DFT results

When SnSSe (C2) (atomic ordering with C2 symmetry) is calculated with PBE+D3 (remark: doubtful: it relaxed to a cell whose proportions differ from the given one's by over 8%), the V/N is 30 Å³ per atom.
We ran WC on ZrSiGeC (R3m) and found that its V/N is 18 Å³ per atom.
We ran r2SCAN+rVV10 on TaInSe$_{2}$ (P$\bar{6}$m2) and found that its V/N is 23 Å³ per atom.
We ran PBE on MgGeSi2As4 (I-4) and found that its V/N is 24 Å³ per atom.
When YGaAl$_{2}$N$_{4}$ (P$\bar{4}$2m) is calculated with revPBE, the V/N is 13 Å³ per atom.
We ran PBE on Co2FeMg (P4/mmm) and found that its V/N is 13 Å³ per atom.
When tetragonal BaNi2As2 (I4/mmm) (+1.2% uniaxial strain along [110]) is calculated with PBEsol, the V/N is 19 Å³ per atom.
When W$_{3}$Co$_{3}$Ge$_{2}$Si (P$\bar{6}$2m) is calculated with PBEsol, the V/N is 13 Å³ per atom.
When lonsdaleite (C) (P63/mmc) (at 2 GPa) is calculated with PBEsol+D3, the V/N is 6 Å³ per atom. In the lab, C (P63/mmc) at ambient pressure shows a volume of 5.56 Å³/atom (diffraction).
We ran PBEsol on TaNb$_{4}$CrN$_{6}$ (P3m1) (under uniaxial strain of +1.6% in the [11$\bar{2}$0] direction) and found that its V/N is 10 Å³ per atom.
When K2NiF4-type Sr$_{2}$SnO$_{4}$ (I4/mmm) (biaxial ε$_{∥}$ = +0.5%, (001) plane) is calculated with PBEsol, the V/N is 15 Å³ per atom.
When ZnS (P6$_{3}$mc) is calculated with PBEsol, the V/N is 19 Å³ per atom. Measurements on it find a volume of 19.78 Å³/atom (16-layer polytype, diffraction).
We ran PBEsol on VHfCN (R3m) (biaxial ε$_{∥}$ = -1%, (0001) plane) and found that its V/N is 10 Å³ per atom.
We ran PBE on trigonal Se (P3$_{1}$21) (remark: doubtful) and found that its V/N is 29 Å³ per atom. Experimentally, it has a volume of 27.26 Å³/atom (diffraction).
When WMoS2Te2 (P3m1) is calculated with PBE+D3(BJ), the V/N is 20 Å³ per atom.
When SnO2 (P6222) is calculated with rigid-ion Morse (force field), the V/N is 24 Å³ per atom. In experiments on SnO2 (P42/mnm), the volume is 11.91 Å³/atom (diffraction).
When Ta$_{2}$MoCo$_{9}$ (R3m) is calculated with PBEsol, the V/N is 11 Å³ per atom.
We ran PBEsol on Cu$_{2}$In$_{2}$SnSb (P$\bar{4}$m2) (biaxial ε$_{∥}$ = +4.5%, (001) plane) and found that its V/N is 22 Å³ per atom.
We ran PBE on YNi$_{5}$Sn (Pnma) and found that its V/N is 14 Å³ per atom.
We ran MS2 on anti-CdCl2-type Cs$_{2}$O and found that its V/N is 35 Å³ per atom. In experiments on it, the volume is 33.10 Å³/atom (diffraction).
We ran r2SCAN on Sn$_{2}$SrTi$_{3}$O$_{9}$ (Cmmm) (at 4 GPa) and found that its V/N is 12 Å³ per atom.
When HfSiO$_{4}$ (F$\bar{4}$3m) (biaxial ε$_{∥}$ = +1%, (111) plane) is calculated with CHGNet 0.3.0 (machine-learned potential), the V/N is 23 Å³ per atom. Experimentally, unstrained HfSiO4 (I41/amd) has a volume of 10.73 Å³/atom (diffraction).
We ran PBE on Sc3AlO6 (Cm) and found that its V/N is 12 Å³ per atom.
When WMoSe$_{4}$ (P$\bar{6}$m2) is calculated with rev-vdW-DF2, the V/N is 21 Å³ per atom.